* Cs2Pb2Cl5Br (Cmmm): PET-OMat-S (machine-learned potential) volume 38.7 Å³/atom
* ordered In₀.₂Ga₀.₈N (R3m), ε_biax = +1.5% in the (0001) plane: PET-OMat-S (machine-learned potential) volume 12.9 Å³/atom
* B2 AuZn (Pm3̄m): PET-OMat-S (machine-learned potential) volume 16.2 Å³/atom; vs experiment: volume = 15.58 Å³/atom (diffraction)
* K₂FeGaAs₂ (Cmce): PBE volume 30.4 Å³/atom